DFT results

| Formula | Symmetry | Method | Volume [Å³ per atom] | experiment |
|---|---|---|---|---|
| SnBa | R-3m, #166 | mBEEF | 42 | SnBa (Cmcm): volume 38.53 Å³/atom (diffraction) |